Computed values

## ZrSnPtSe6 (space group R3), at 1 gigapascals
HSEsol results
theoretical direct band gap: 1.541 eV

## parawollastonite-type CdSiO3, uniaxially strained by -2% along [010]
HSE06 hybrid DFT results
theoretical direct band gap: 4.453 eV
experimental value: unstrained CdSiO3 (P21/c): band gap = 5.1 eV (powder, 10 K, synchrotron UV-VUV luminescence excitation edge)

## HfSnSe4 (space group P-3m1), (0001) plane strained biaxially by +2%
PBE0 results
theoretical direct band gap: 2.522 eV

## InYAl2N4 (space group P3m1), (0001) plane strained biaxially by -1.5%
mBJ results
theoretical direct band gap: 2.379 eV

## Be2AlGaSi2N6 (space group P1)
r2SCAN meta-GGA results
theoretical direct band gap: 5.188 eV

## Cs2AuCuTe2 (space group C2/m), in the Rb2AuCuTe2 lattice
B3LYP results
theoretical direct band gap: 2.775 eV

## Cu2ZnGeS3Te (space group P1), at 2 gigapascals
HSE06 hybrid DFT results
theoretical direct band gap: 1.091 eV

## CuHg2InS4 (space group Cm), -3.6% biaxial strain in the (100) plane
HSE03 results
theoretical direct band gap: 0.410 eV

## Sn2GeSiO8 (space group I-4)
DFT (PBEsol) results
theoretical direct band gap: 1.612 eV

## Nb9AsO25 (space group P4/n), uniaxial ε_[110] = +3%, ε_⊥ = 0
HSE06 hybrid DFT results
theoretical direct band gap: 3.804 eV
reciprocal of the direction-averaged inverse hole effective mass: 3.464 m_e
strain energy: 10.44 meV per atom
stress along the uniaxial loading direction (positive for tension): 7.712 GPa

## Ca4GeTe2S3 (space group C2), uniaxially strained by -2.4% along [100]
HSE06 hybrid DFT results
theoretical direct band gap: 2.611 eV
strain energy: 4.024 meV per atom
stress along the uniaxial loading direction (positive for tension): -1.974 GPa

## ICl3 (space group P-1), at 1.5 gigapascals
mTASK results
theoretical direct band gap: 2.677 eV

## CdGeP2 chalcopyrite, (110) plane strained biaxially by +0.8%
DD-r2SCANH results
theoretical direct band gap: 1.557 eV
median optical excitation energy: 4.471 eV
experimental value: unstrained CdGeP2 (chalcopyrite, I-42d): band gap = 1.8 eV (298 K)

## Hf3S5Se (space group R3)
evGW0@r2SCAN results
theoretical direct band gap: 2.568 eV
experimental value: Hf3S5Se (alloy, P-3m1): band gap = 1.73 eV (300 K, optical absorption edge)

## C6H12N2O8 (space group P-1), at 6 gigapascals
HISS results
theoretical direct band gap: 6.039 eV
reciprocal of the direction-averaged inverse hole effective mass: 3.003 m_e

## BaGe2O3 (space group C2/c), at 2 GPa
evGW0@PBEsol results
theoretical direct band gap: 3.119 eV
median optical excitation energy: 7.343 eV